| Formula | Space group | Case | Theory | Remark | Result | experiment |
|---|---|---|---|---|---|---|
| BaCu2O2 | I41/amd, no. 141 | +3% shear, axes [100] and [001] | DFT (LDA) | - | computed smallest direct gap 1.361 eV | - |
| monoclinic Ag2CO3 | - | +1.5% (010) biaxial strain | DFT-PBEsol | - | computed smallest direct gap 1.197 eV | - |
| In4Ga2P3As3 | P3m1 | - | r2SCAN50 | - | computed smallest direct gap 3.025 eV | - |
| titanite-type CaGe2O5 | C2/c, no. 15 | -1% (001) biaxial strain | DFT-HSE06 | - | computed smallest direct gap 4.769 eV | - |
| In2SSeTe | P21/m, no. 11 | - | SCAN | - | computed smallest direct gap 0.202 eV | - |
| α-AgGaO2 | - | +3% shear, axes [11-20] and [0001] | DFT-HSE06 | - | computed smallest direct gap 3.446 eV; energy relative to the unstrained cell 0.493 meV/atom; shear stress 0.439 GPa | unstrained AgGaO2 (Pna21): band gap = 2.2 eV (powder) |
| ordered ZnSe0.125Te0.875 | P3m1, no. 156 | - | DFT-HSE06 | - | computed smallest direct gap 1.646 eV | - |
| ordered ZnSe0.75Te0.25 | Pmm2, no. 25 | - | DFT (LDA) | - | computed smallest direct gap 1.031 eV | - |
| 2H-CSi | P63mc, no. 186 | -1.5% (11-20) biaxial strain | DFT-HSE06 | - | computed smallest direct gap 4.972 eV | unstrained CSi (cubic, F-43m): smallest direct gap = 6.0 eV (300 K) |
| ordered Mg0.2Zn0.8S | I-4, no. 82 | - | B3PW91 | - | computed smallest direct gap 3.875 eV | - |
| Ca2GeI6 | R-3m, no. 166 | lattice fixed to that of Sr2GeI6 | HSE06+D3(BJ) | - | computed smallest direct gap 2.790 eV | - |
| BeCd2Te3 | Cmc21, no. 36 | lattice fixed to that of BeHg2Te3 | B1WC | - | computed smallest direct gap 2.231 eV | - |
| ordered Mg0.4Cd0.6S | R-3m, no. 166 | - | DFT-r2SCAN | - | computed smallest direct gap 1.606 eV | - |
| AlGaN3Sc | P3m1, no. 156 | uniaxially strained by +1% along [1-100] | DFT (LDA) | - | computed smallest direct gap 1.875 eV | - |
| N2Na2Si | C2/m, no. 12 | - | DFT-HSE06 | - | computed smallest direct gap 1.288 eV | - |
| AuIK2 | Fm-3m, no. 225 | - | DFT-r2SCAN | - | computed smallest direct gap 2.861 eV | - |
| Ga4PAs2Sb | I-4 | -3% uniaxial strain along [110] | TASK | - | computed smallest direct gap 1.209 eV | - |
| CN2Zn | R-3m, no. 166 | - | DSH | - | computed smallest direct gap 5.383 eV | - |
| AuCoO2 | R-3m | - | DFT-HSE06 | - | computed smallest direct gap 2.436 eV | - |
| Cu2ZrTe3 | C2/m | at 2 GPa | HSEsol | doubtful | computed smallest direct gap 0.505 eV | - |
| MgZn3O4 | P-43m | - | DFT-HSE06 | - | computed smallest direct gap 2.910 eV | MgZn3O4 (alloy, P63mc): band gap = 3.83 eV (film, optical absorption) |
| FrInO2 | I-42d, no. 122 | uniaxially strained by -1% along [100] | DFT-HSE06 | - | computed smallest direct gap 3.130 eV | - |
| HgBe3S2Se2 | Pmm2 | - | HISS | - | computed smallest direct gap 2.821 eV | - |
| BaBiO6SrV | R3, no. 146 | lattice fixed to that of BaSrBiSbO6 | SCAN | - | computed smallest direct gap 2.059 eV | - |